{"compound": "CuS₂", "space_group": "Pnnm, #58", "method": "HISS", "average volume per atom [Å^3/atom]": 16.5, "experiment": "CuS2 (P21): volume = 15.50 Å³/atom (293 K, diffraction)"}